First-principles data

We ran DFT-PBEsol on a neutral Sn-on-Si antisite defect (Sn_Si) (site 2 of 2) in ordered Sn₀.₅Ge₁.₅SiN₄ [Pm] (cell size N_atoms = 42) and found that its calculated largest energy gap near the Fermi level is 2.101 eV and its calculated energy of the lowest unoccupied state relative to the highest occupied state is 2.101 eV.
When ordered GeS₀.₂₅Te₀.₂₅Se₀.₅ [Pm] is calculated with DFT-HSE06, the calculated largest energy gap near the Fermi level is 1.162 eV and the calculated energy of the lowest unoccupied state relative to the highest occupied state is 1.162 eV.
We ran MS2 on a F dopant on an O site (F_O) (4-fold site) in Sc₃PO₇ [R3m] (with 14.3% fluorine) and found that its calculated largest energy gap near the Fermi level is 3.808 eV and its calculated energy of the lowest unoccupied state relative to the highest occupied state is 0.460 eV.
When a N dopant on an O site (N_O) (next to 1 Ga) in ordered ScIn₀.₅Ga₀.₅O₃ [Cm] (1-in-18 replacement) is calculated with DFT-PBE, the calculated largest energy gap near the Fermi level is 1.375 eV and the calculated energy of the lowest unoccupied state relative to the highest occupied state is 0.766 eV.
When ordered Mg₀.₂Hg₀.₂Zn₀.₆S [Cm] is calculated with DFT-PBEsol, the calculated largest energy gap near the Fermi level is 0.851 eV and the calculated energy of the lowest unoccupied state relative to the highest occupied state is 0.851 eV.
We ran PBE+D3(BJ) on a Li dopant on a Cd site (Li_Cd) in ordered Mg₀.₅Cd₀.₅Cl₂ [C2/m] (1-in-6 replacement) (remark: doubtful: the moment doesn't fit the electron count, so bands are partly filled on this k-mesh) and found that its calculated largest energy gap near the Fermi level is 4.035 eV and its calculated energy of the lowest unoccupied state relative to the highest occupied state is 0.000 eV.
We ran DFT-PBE on a neutral missing Zn atom (v_Zn) (site 2 of 4) in ordered ZnS₀.₇₅Se₀.₂₅ [P3m1] (cell size N_atoms = 32) and found that its calculated largest energy gap near the Fermi level is 1.732 eV and its calculated energy of the lowest unoccupied state relative to the highest occupied state is 0.000 eV.
When a neutral missing Ti atom (v_Ti) in ordered Hf₀.₅Zr₀.₂₅Ti₀.₂₅O₂ [I4̄] (cell size N_atoms = 48) is calculated with DFT-r2SCAN, the calculated largest energy gap near the Fermi level is 2.207 eV and the calculated energy of the lowest unoccupied state relative to the highest occupied state is 0.840 eV.
We ran HSE06@PBE on a neutral As-on-In antisite defect (As_In) (next to 4 P) in In₃P₂As [I4̄m2] (cell size N_atoms = 30) and found that its calculated largest energy gap near the Fermi level is 0.770 eV and its calculated energy of the lowest unoccupied state relative to the highest occupied state is 0.770 eV.
We ran HSEsol on ordered Sc₀.₇₅In₀.₂₅N [C2/m] and found that its calculated largest energy gap near the Fermi level is 1.819 eV and its calculated energy of the lowest unoccupied state relative to the highest occupied state is 1.819 eV.
When a substitutional Ge impurity (Ge_Si) (site 2 of 2) in R8 silicon (1-in-32 replacement) is calculated with DFT-HSE06, the calculated largest energy gap near the Fermi level is 0.292 eV and the calculated energy of the lowest unoccupied state relative to the highest occupied state is 0.292 eV. Experiment gives undoped Si (phase not stated) a band gap of 1.12 eV (near room temperature).
We ran PBE0 on a neutral missing In atom (v_In) in ordered In₀.₂₅Al₀.₇₅N [P3m1] (cell size N_atoms = 32) and found that its calculated largest energy gap near the Fermi level is 2.211 eV and its calculated energy of the lowest unoccupied state relative to the highest occupied state is 0.000 eV.
We ran DFT-HSE06 on InGa3Se2S2 [P3m1] and found that its calculated largest energy gap near the Fermi level is 1.573 eV and its calculated energy of the lowest unoccupied state relative to the highest occupied state is 1.573 eV.
When GeC₃ [P4̄m2] is calculated with PBE+D3, the calculated largest energy gap near the Fermi level is 1.423 eV and the calculated energy of the lowest unoccupied state relative to the highest occupied state is 1.423 eV.
We ran DFT-HSE06 on a neutral Ge-on-Si antisite defect (Ge_Si) (site 2 of 2) in ordered Ge₀.₅Si₂.₅N₄ [I4̄] (cell size N_atoms = 28) and found that its calculated largest energy gap near the Fermi level is 5.043 eV and its calculated energy of the lowest unoccupied state relative to the highest occupied state is 5.043 eV.
When MgZn₂O₃ [Cm] is calculated with HSE06@PBE, the calculated largest energy gap near the Fermi level is 3.276 eV and the calculated energy of the lowest unoccupied state relative to the highest occupied state is 3.276 eV. When MgZn2O3 (alloy, P63mc) is measured, the band gap is 3.99 eV (film, optical transmission).
We ran DFT-PBEsol on a neutral missing Si atom (v_Si) (site 2 of 2) in Si₂GeN₄ [P2₁/m] (cell size N_atoms = 42) and found that its calculated largest energy gap near the Fermi level is 2.874 eV and its calculated energy of the lowest unoccupied state relative to the highest occupied state is 0.000 eV.
When ordered WSe₁.₅Te₀.₅ [P3̄m1] is calculated with B3LYP, the calculated largest energy gap near the Fermi level is 1.679 eV and the calculated energy of the lowest unoccupied state relative to the highest occupied state is 1.679 eV.
We ran DFT-PBE on a Se dopant on a Te site (Se_Te) (site 2 of 2) in ordered Cs₀.₅Rb₀.₅InTe₂ [C2] (1-in-16 replacement) and found that its calculated largest energy gap near the Fermi level is 1.555 eV and its calculated energy of the lowest unoccupied state relative to the highest occupied state is 1.555 eV.
When Zn2SnGeO6 [R3] is calculated with HSE06@PBE, the calculated largest energy gap near the Fermi level is 2.947 eV and the calculated energy of the lowest unoccupied state relative to the highest occupied state is 2.947 eV.
We ran DFT-HSE06 on wurtzite zinc(II) oxide [P6₃mc] and found that its calculated largest energy gap near the Fermi level is 2.539 eV and its calculated energy of the lowest unoccupied state relative to the highest occupied state is 2.539 eV. When it is measured, the band gap is 3.4 eV.
We ran DFT (LDA) on an As dopant on a Te site (As_Te) (next to 3 W) in ordered W₀.₅Mo₀.₅Te₂ [P6̄m2] (1-in-16 replacement) and found that its calculated largest energy gap near the Fermi level is 0.331 eV and its calculated energy of the lowest unoccupied state relative to the highest occupied state is 0.000 eV.
When As2O5 [Fdd2] is calculated with DFT-PBEsol, the calculated largest energy gap near the Fermi level is 2.152 eV and the calculated energy of the lowest unoccupied state relative to the highest occupied state is 2.152 eV.
When a Se dopant on a N site (Se_N) (site 2 of 3) in LaY₄N₅ [R3̄m] (1-in-15 replacement) is calculated with DFT-r2SCAN, the calculated largest energy gap near the Fermi level is 0.600 eV and the calculated energy of the lowest unoccupied state relative to the highest occupied state is 0.000 eV.
When neutral Cu at an interstitial site (Cuᵢ) in MgPbSeTe [R3m] (cell size N_atoms = 28) is calculated with DFT-PBE, the calculated largest energy gap near the Fermi level is 0.563 eV and the calculated energy of the lowest unoccupied state relative to the highest occupied state is 0.000 eV.
When a neutral In-on-Ga antisite defect (In_Ga) in ordered In₀.₅Ga₀.₂₅Al₀.₂₅P [Pmm2] (cell size N_atoms = 32) is calculated with HSE06@PBE, the calculated largest energy gap near the Fermi level is 1.932 eV and the calculated energy of the lowest unoccupied state relative to the highest occupied state is 1.932 eV. In the lab, undoped In0.5Ga0.25Al0.25P (alloy, F-43m) shows a band gap of 2.25 eV (disordered alloy, at direct-indirect crossover composition).
We ran DFT (LDA) on a P dopant on a S site (P_S) (next to 3 Hf) in ordered Hf₀.₇₅Zr₀.₂₅SSe [P3m1] (1-in-12 replacement) and found that its calculated largest energy gap near the Fermi level is 0.273 eV and its calculated energy of the lowest unoccupied state relative to the highest occupied state is 0.000 eV.
We ran AM05 on a N dopant on an O site (N_O) in SrBi₂O₆ [P3̄1m] (1-in-18 replacement) and found that its calculated largest energy gap near the Fermi level is 0.900 eV and its calculated energy of the lowest unoccupied state relative to the highest occupied state is 0.900 eV. Experimentally, undoped SrBi2O6 (P-31m) has an optical gap of 2.0 eV (diffuse reflectance).
When a neutral missing O atom (v_O) in rhombohedral perovskite BiAlO₃ (cell size N_atoms = 40) is calculated with HSE06@PBE, the calculated largest energy gap near the Fermi level is 1.760 eV and the calculated energy of the lowest unoccupied state relative to the highest occupied state is 1.560 eV.
We ran HSE06@PBE on a neutral Au-on-Ag antisite defect (Au_Ag) in K₄AgAuSb₂ [C2/m] (cell size N_atoms = 32) (remark: doubtful) and found that its calculated largest energy gap near the Fermi level is 1.515 eV.
We ran HSE06@PBE on ordered MgSe₀.₇₅Te₀.₂₅ [Cm] and found that its calculated largest energy gap near the Fermi level is 2.810 eV and its calculated energy of the lowest unoccupied state relative to the highest occupied state is 2.810 eV.
We ran PBE0@PBE on strontium fluoride (SrF₂) [I4/mmm] ((001) biaxial strain, ε∥ = -2.25%) and found that its calculated largest energy gap near the Fermi level is 10.01 eV and its calculated energy of the lowest unoccupied state relative to the highest occupied state is 10.01 eV.